Calculated properties

HSE gives ReW6TaBa24O48 [Fm-3m, no. 225] (NM calculation) a calculated bandgap energy of 3.62 eV.
r²SCAN predicts that Y2PbO2 (102) [I4/mmm, no. 139] has a workfunction of 3.12 eV.
r²SCAN+rVV10 predicts that CuGeAs2 [I-42d, no. 122] has a modulus of rigidity (G) of 19 GPa and a Young's modulus of 52 GPa.
r²SCAN with independent particles and G0W0's gap, at 589 nm predicts that orthorhombic TiCaO3 (gap: G0W0, wavelength: 589, thickness: 500) has an index of refraction at λ = 589 nm (if hν is below the direct bandgap) of 2.27 and a birefringence Δn at 589 nm for a photon energy below the direct gap of 0.005.
r²SCAN gives Ti5Si3 [I4/mcm] a bulk elastic modulus of 150 GPa. In experiments on Ti5Si3 (P63/mcm), the bulk modulus is 140 GPa (single crystal, Hill average of elastic constants measured by resonance).
PBEsol, at the ground state's structure predicts that M'-type TaGdO4 has a predicted Ce³⁺ 5d level position below the host CBM of 0.17 eV.
r²SCAN gives Sc6As5Se (131) [C2/m, no. 12] a workfunction of 3.83 eV.
a learned potential, on slabs that it relaxed and DFT didn't predicts that MgHg2CdTe4 [I-42m] (face: (1 0 0)) has a Wulff-averaged surface energy from slabs optimized by a machine learning interatomic potential without DFT relaxation of 0.32 J m-2, a surface area share of the dominant form in the equilibrium morphology (slabs relaxed by ML potential, not DFT) of 37 %, a flatness of the equilibrium crystal shape from slabs relaxed with a machine-learning potential rather than DFT of 1.44, an elongation of the Wulff construction from slabs optimized with a machine learning interatomic potential but not with DFT of 1, an ECS sphericity from MLFF-relaxed slabs without DFT relaxation of 0.88 and a relative area of the {100} form in the equilibrium morphology (slabs optimised with a machine-learning force field, not by DFT) of 0.00 %.